Calculated properties

- GeI2 (R-3m): r2SCAN+rVV10 volume 35.7 Å³ per atom; vs experiment: GeI2 (P-6m2): volume = 32.94 Å³/atom (diffraction)
- Bi2 O1 Sr4 (I4/mmm): r2SCAN+rVV10 volume 31.2 Å³ per atom
- Ag3 Ba3 Ga8 (Immm): r2SCAN volume 22.9 Å³ per atom
- F7 Rb3 Zr1 (Cm): r2SCAN volume 19.9 Å³ per atom
- dichromium nitride (P2/c): r2SCAN volume 10.7 Å³ per atom; vs experiment: Cr2N (P-31m): volume = 9.97 Å³/atom (diffraction)
- FeCo6Ni5 (Immm): r2SCAN volume 10.8 Å³ per atom
- As1 Si1 Ti1 (P4/nmm): r2SCAN volume 15.7 Å³ per atom
- Fe1 Lu1 O6 Sr3 (R-3c): r2SCAN+U volume 14.1 Å³ per atom
- Br3 O2 Rb4 (C2/c): r2SCAN+rVV10 volume 33.4 Å³ per atom
- Bi1 Sc6 Se5 (C2/m): r2SCAN volume 21.4 Å³ per atom
- Ga2 Ge1 Ta5 (I4/mcm): r2SCAN volume 16.6 Å³ per atom
- C3 Cr4 Zn3 Zr2 (C2/c): r2SCAN volume 12.6 Å³ per atom
- B4 La1 Os4 (P4<sub>2</sub>/n): r2SCAN volume 12.9 Å³ per atom
- L12 DyAl<sub>3</sub>: r2SCAN volume 18.9 Å³ per atom
- Ru1 Sc6 Zn5 (Cmmm): r2SCAN volume 18.1 Å³ per atom
- Al8 Zn1 (I4/mmm): r2SCAN volume 15.8 Å³ per atom
- Cu1 Ni1 Ta1 (P-6m2): r2SCAN volume 13.1 Å³ per atom
- Ba5GaAt5 (C2/m): r2SCAN+rVV10 volume 49.8 Å³ per atom
- Ag1 Pt1 Sr4 (P4/mmm): r2SCAN volume 36.2 Å³ per atom
- U3Fe4Ge4 (Immm): r2SCAN volume 17.7 Å³ per atom
- C<sub>12</sub>H<sub>19</sub>BO<sub>3</sub> (P-1): r2SCAN+rVV10 volume 8.2 Å³ per atom
- AgMo2SbO8 (I-4): r2SCAN volume 12.9 Å³ per atom
- Ba2Al4Ge3Si (P-4m2): r2SCAN volume 22.8 Å³ per atom
- Au1 Ba2 C1 Ir1 (P4/mmm): r2SCAN volume 26.3 Å³ per atom
- Ca3 Ge4 Ni2 (C2/m): r2SCAN volume 19.6 Å³ per atom
- sodium permanganate (P2<sub>1</sub>/c): r2SCAN volume 14.0 Å³ per atom
- Cu6 Mn1 Zn2 (C2/m): r2SCAN volume 12.2 Å³ per atom
- Au1 K1 Te1 (Pmma): r2SCAN+rVV10 volume 32.8 Å³ per atom; vs experiment: Au1 K1 Te1 (P63/mmc): volume = 30.36 Å³/atom (diffraction)
- Bi1 Ga1 O5 Sr1 (C2/c): r2SCAN volume 14.4 Å³ per atom
- Au3 Ba2 In4 Pd1 (P-4m2): r2SCAN volume 26.0 Å³ per atom
- C<sub>15</sub>H<sub>11</sub>NO<sub>4</sub>S (P-1): r2SCAN+rVV10 volume 9.6 Å³ per atom
- Ag1 K1 S2 Zn1 (Cmme): r2SCAN+rVV10 volume 23.5 Å³ per atom